First-principles data

| crystal | symmetry | case | method | remark | result | measured |
|---|---|---|---|---|---|---|
| SSe₄TeZn₆ | P3m1 | - | r2SCAN0 | - | calculated Eg (direct) 2.365 eV | - |
| BiLi₂Na | R3m | - | PBEsol | - | wavenumber of the lowest-lying optical phonon at the Brillouin zone centre (negative if imaginary) 93.79 1/cm | - |
| HfTe | P-6m2 | at 4 GPa | HSE12s | - | density of states within about 0.2 eV of the Fermi energy 0.085 states/eV per atom | - |
| MgPb₇SSe₇ | P3m1 | - | M05-2X | doubtful: the cells may differ in a second way, such as a distortion that only some of them made, so their differences needn't come from the stated change | calculated Eg (direct) 4.032 eV | - |
| La6CuAuGa4 | I4/mmm | - | r2SCAN | - | cell volume per atom 26.5 Å3/atom | - |
| cubic NaTaO3 | Pm-3m | - | PBEsol0 | - | calculated Eg 4.34 eV | NaTaO3 (perovskite): band gap 4.0 eV (approximate value) |
| BaPtSb | P6̄m2 | - | HSEsol+SOC | - | calculated Eg 0.00 eV | band gap 0 eV (a metal, no gap) |
| Be₂Cd₂Te₅Zn | R3m | - | PET-OMat-S+D3(BJ) (machine-learned potential) | without LO-TO splitting | ω_max(Γ) 487 1/cm | - |